DFT results

| compound | functional | volume per atom [Å³/atom] | experimental value |
|---|---|---|---|
| wurtzite boron nitride | PET-OMAD-S (machine-learned potential) | 5.9 | BN (F-43m): volume 5.91 Å³/atom (diffraction) |